Compound	Symmetry	System	Method	Remark	Result	measured
AlBiLaO₆Sc	R3	-	DFT (PBE)	doubtful: it includes the strain energy of another functional's geometry	energy of mixing ΔE_mix (reference states: Bi₂ScAlO₆ and La₂ScAlO₆, both in space group R3) 7.216 meV/atom	-
anhydrite (calcium sulphate)	Cmcm	V_S× defect, 36-atom cell	DFT (PBEsol)	-	total spin moment per cell 6.001 μ_B; largest local magnetic moment (spin contribution) 1.238 μ_B	-
manganese aluminum boride MAB phase	Cmmm	-	SevenNet-0 (machine-learned potential)	-	mean atomic volume 9.1 Å³ per atom	volume 9.35 Å³/atom (diffraction)
VCoSi (vanadium cobalt silicide)	F4̄3m	-	DFT (r2SCAN)	-	bulk modulus 209 GPa	-
ordered Al₀.₇₅In₀.₂₅N	Pm3̄m	Oᵢ× defect, 32-atom cell, from the pure elements	DFT (LDA)	-	formation energy -0.70 eV	-
ordered AlAs₀.₂₅Sb₀.₇₅	I4̄2m	V_Sb× defect (site 2 of 2), 32-atom cell, from the pure elements	LAK	doubtful: it includes the strain energy of another functional's geometry	formation energy 3.93 eV	-
Co₃Au intermetallic	Pm3̄m	-	DFT (PBEsol)	-	mean atomic volume 12.1 Å³ per atom	-
NbSiC2	-	(11-20) film, about 8 Å thick, with Ti for the outermost Nb	DFT (PBEsol)	-	workfunction 3.88 eV	-
TiO2-II	Pbcn	(001) surface, 9.8 Å film	DFT (r2SCAN)	-	avg. NN distance rNN 1.837 Å; distance between the top and bottom atomic planes of the slab 8.950 Å; minimum nearest-neighbour distance 1.815 Å	-
CoPdNi intermetallic	P3m1	(112̄0) surface plane, 3.9 Å film	DFT (PBEsol)	-	workfunction 4.69 eV	-
TiMoN₂ (titanium molybdenum nitride)	P6̄m2	(112̄0) surface plane, 5.7 Å film	r2SCAN+rVV10	-	workfunction 4.15 eV	-
Janus SnSSe	P3m1	sheet, 2 layers	PBE+D3(BJ)	doubtful	EA 5.07 eV	-
ε-Ag3Sn	Pmmn	Zn substituting for Ag (site 1 of 2), 1 in 24	PET-OMat-S (machine-learned potential)	-	energy of substitution 0.14 eV	-
HfZrSi2O8	I-4m2	Ga substituting for Si (site 2 of 2), 25% Ga	RPBE	-	calculated largest energy gap near the Fermi level 5.185 eV; calculated gap between the highest occupied and lowest unoccupied levels 0.000 eV	-
Li₁₆N₈Nb₂O	R3̄	-	DFT (PBEsol)	-	calculated largest energy gap near the Fermi level 3.362 eV; calculated gap between the highest occupied and lowest unoccupied levels 3.362 eV	-
AlGa₂In₉Se₉Te₃	P31m	-	PBE0	doubtful: it includes the strain energy of another functional's geometry	energy of mixing ΔE_mix (reference states: In₃GaTeSe₃ and In₃AlTeSe₃, both in space group P3m1) -0.547 meV/atom	-
MnP-type platinum monogermanide	Pnma	-	DFT (PBEsol)	-	mean atomic volume 16.2 Å³ per atom	volume 16.14 Å³/atom (diffraction)
VMoGe₄ (vanadium molybdenum germanide)	P2₁/m	(100) surface plane, 18.9 Å film	DFT (PBEsol)	-	avg. NN distance rNN 2.552 Å; distance between the top and bottom atomic planes of the slab 17.88 Å; minimum nearest-neighbour distance 2.491 Å	-
Mg₂ZnO₃ (magnesium zinc oxide)	Immm	N_O defect (site 1 of 2), 1 in 15	PBEsol+D3(BJ)	doubtful: it includes the strain energy of another functional's geometry	energy of substitution 5.08 eV	-
BiSb₃ (bismuth antimonide)	R3m	Ge_Sb defect (next to 6 Sb), 1 in 21	DFT (PBEsol)	-	lattice parameter a 4.334 Å; c-axis length 22.72 Å; average nearest-neighbor distance at the 6-coordinate dopant site 2.986 Å; per-atom volume change ΔV/V0 -1.075 %	-
famatinite-type Cu₃SbSe₄	-	-	DFT (r2SCAN)	-	ΔEf -0.23 eV/atom	formation enthalpy -178.6 kJ/mol (298 K, EMF)
YInAl₂N₄ (yttrium indium aluminum nitride)	R3m	(112̄0) surface plane, 6.3 Å film	DFT (PBEsol)	-	γ_surf 1.71 J m⁻²	-
Ge₂Si₂TiZr	C2	(100) surface plane, 6.6 Å film	DFT (r2SCAN)	-	γ_surf 1.58 J m⁻²	-
RbLaO2	R-3m	(11-20) surface, 7.5 Å film	PBE+D3	-	IP 3.15 eV	-
ordered WS₁.₅Se₀.₅	P6̄m2	Ta_W defect (site 3 of 3), 8.33% Ta	DFT (LDA)	doubtful	total spin moment per cell 0.005 μ_B; largest local magnetic moment (spin contribution) 0.001 μ_B	-
Fe₄Pt₄Ni₃Pd intermetallic	P1	-	DFT (PBE)	-	average distance from Pd to its 12 nearest neighbors 2.678 Å	-
InTe (indium monotelluride)	P6̄m2	-	PBE+D3(BJ)	-	lattice parameter a 4.321 Å; c-axis length 17.31 Å; ρ_calc 5.753 g/cc; avg. NN distance rNN 2.823 Å; mean spacing of neighbouring layers 8.656 Å	InTe (I4/mcm): density 6.29 g/cm³ (298 K)
WTaN₂ (tungsten tantalum nitride)	P6̄m2	-	rev-vdW-DF2	-	average DOS within approximately ±0.4 eV of the Fermi level 0.391 states/eV per atom	-
LaScY₂O₆ (lanthanum scandium yttrium oxide)	Cm	-	optB88-vdW	doubtful	directionally averaged hole effective mass (harmonic mean) 1.108 m_0	-
In₂GaP₃ (indium gallium phosphide)	P3m1	(112̄0) surface plane, 6.1 Å film	PBE+D3	-	IP 5.22 eV	-
ordered Mg₀.₅Zn₀.₅Se	-	film with its surfaces parallel to the (112̄0) planes, about 8 Å thick ({110} on the underlying cubic axes), with Te for the outermost Se	PBE+D3	-	IP 5.81 eV	-
GeMg₂O₆Sn	R3	V_Ge× defect, 40-atom cell, from the pure elements	MACE-MPA-0 (machine-learned potential)	-	formation energy 9.94 eV	-